DFT results

crystal, space group, system, theory, remark, result, expt.
Ca4AsS2Cl, "I4/mmm, #139", "substitutional Te impurity at the As site (Te_As), 1/4 substitution", HSE, -, calculated widest gap near the Fermi level 2.171 eV; calculated gap between filled and empty levels 0.000 eV, -
Cd6HgS5Se2, "R3m, #160", "neutral missing S atom (V_S) (site 5 of 5), periodic cell with 42 atoms", r²SCAN, -, calculated widest gap near the Fermi level 0.816 eV; calculated gap between filled and empty levels 0.816 eV, -
Ti3Pt3GeSi2, "Imm2, #44", "substitutional Ta impurity at the Ti site (Ta_Ti) (site 1 of 2), 1/12 substitution", r2SCAN+rVV10, -, calculated widest gap near the Fermi level 1.062 eV; calculated gap between filled and empty levels 0.000 eV, -
zinc blende ZnS, "F-43m, #216", "substitutional Ta impurity at the Zn site (Ta_Zn), 1/27 substitution", CAM-B3LYP, "doubtful: the k-mesh, or the interpolation on it, may be too coarse", calculated widest gap near the Fermi level 2.668 eV; net spin moment of the cell 3 μB; largest spin moment on one atom 1.332 μB, "undoped ZnS (F-43m): band gap 3.7 eV (295 K, optical transmission)"
HfGe2SiO8, "C2/m, #12", "substitutional Sn impurity at the Ge site (Sn_Ge), 1/4 substitution", CAM-B3LYP+SOC, -, calculated widest gap near the Fermi level 7.481 eV; calculated gap between filled and empty levels 7.481 eV, -
MgCdZn4S6, "P3m1, #156", -, B3LYP, -, calculated widest gap near the Fermi level 3.175 eV; calculated gap between filled and empty levels 3.175 eV, -
ZrVI6, "P-31m, #162", "neutral interstitial Ar atom (Ar_i), periodic cell with 24 atoms", B1WC, not the ground state, calculated widest gap near the Fermi level 1.327 eV; calculated gap between filled and empty levels 1.327 eV; net spin moment of the cell 9 μB; largest spin moment on one atom 2.519 μB, -
BeZnSe2, "P-4m2, #115", "substitutional I impurity at the Se site (I_Se), 1/16 substitution", r²SCAN, -, calculated widest gap near the Fermi level 2.620 eV; calculated gap between filled and empty levels 0.000 eV, -
MgCdSTe, "P3m1, #156", -, HISS, -, calculated widest gap near the Fermi level 1.591 eV; calculated gap between filled and empty levels 1.591 eV, -
rhombohedral KNbO3, "R3m, #160", "substitutional vanadium impurity at the Nb site, with 25% vanadium", r²SCAN, -, calculated widest gap near the Fermi level 2.535 eV; calculated gap between filled and empty levels 2.535 eV, -
ordered In0.8Ga0.2P, "I-4, #82", "substitutional Al impurity at the In site (Al_In), with 6.25% aluminum", GGA-PBEsol, -, calculated widest gap near the Fermi level 0.875 eV; calculated gap between filled and empty levels 0.875 eV, "undoped In0.8Ga0.2P (alloy, F-43m): band gap 1.54 eV (single crystal, 300 K, direct, absorption)"
Cs2NaAsBr6, "Fm-3m, #225", "neutral native Na interstitial (Na_i), periodic cell with 30 atoms", r²SCAN, -, calculated widest gap near the Fermi level 2.574 eV; calculated gap between filled and empty levels 0.000 eV, -
ordered GaTe0.375Se0.625, -, "substitutional As impurity at the Se site (As_Se) (site 1 of 5) in a sheet, with 20% arsenic", HSE, -, calculated widest gap near the Fermi level 1.454 eV; calculated gap between filled and empty levels 0.000 eV, -
Ta3O7F, "Cmmm, #65", -, HSE, -, calculated widest gap near the Fermi level 3.791 eV; calculated gap between filled and empty levels 3.791 eV, -
Sc3In3AlN7, "R3m, #160", "neutral Sc-on-In antisite (Sc_In) (site 2 of 3), periodic cell with 42 atoms", HSE, -, calculated widest gap near the Fermi level 2.211 eV; calculated gap between filled and empty levels 2.211 eV, -
Y2Sc4InN7, "R-3m, #166", -, PBE0, -, calculated widest gap near the Fermi level 1.955 eV; calculated gap between filled and empty levels 1.955 eV, -
triclinic BiTaO4, -, "substitutional Lu impurity at the Bi site (Lu_Bi) (site 2 of 2), 1/4 substitution", HSE, -, calculated widest gap near the Fermi level 4.329 eV; calculated gap between filled and empty levels 4.329 eV, "undoped BiTaO4 (P-1): band gap 3.06 eV (powder, UV-vis diffuse reflectance)"
ferroelectric LiNbO3, -, "substitutional Ir impurity at the Nb site (Ir_Nb), 1/8 substitution", r2SCANh, "doubtful: the run may have ended in a false, metastable or unconverged electronic or spin state", calculated widest gap near the Fermi level 1.472 eV; calculated gap between filled and empty levels 0.000 eV, "undoped LiNbO3 (R3c): optical gap 3.78 eV (single crystal, indirect, non-reduced crystal, optical absorption)"
orthorhombic BaH4P2O8, -, -, HLE17, -, calculated widest gap near the Fermi level 7.206 eV; calculated gap between filled and empty levels 7.206 eV, -
bixbyite In2O3, "Ia-3, #206", -, HISS, -, calculated widest gap near the Fermi level 3.543 eV; calculated gap between filled and empty levels 3.543 eV, "optical gap 3.7 eV (roughly, the onset of strong absorption, above a weak onset, at an unstated temperature)"
SrNbNO2, "P4mm, #99", "substitutional La impurity at the Sr site (La_Sr), 1/8 substitution", r²SCAN, -, calculated widest gap near the Fermi level 1.878 eV; calculated gap between filled and empty levels 0.000 eV, "undoped SrNbNO2 (alloy, I4/mcm): band gap 1.9 eV (optical absorption edge)"
LiCaGaF6, P312, -, LAK, -, calculated widest gap near the Fermi level 7.441 eV; calculated gap between filled and empty levels 7.441 eV, -
RbKZnGe, Amm2, "Sr substituting for K, 1 in 8", HSE, -, calculated widest gap near the Fermi level 0.338 eV; net spin moment of the cell 1 μB; largest spin moment on one atom 0.047 μB, -
Rb2KRhCl6, "P-3m1, #164", "substitutional S impurity at the Cl site (S_Cl), 1/18 substitution", DD-PBE0, -, calculated widest gap near the Fermi level 4.046 eV; calculated gap between filled and empty levels 4.046 eV; net spin moment of the cell 1 μB; largest spin moment on one atom 0.565 μB, -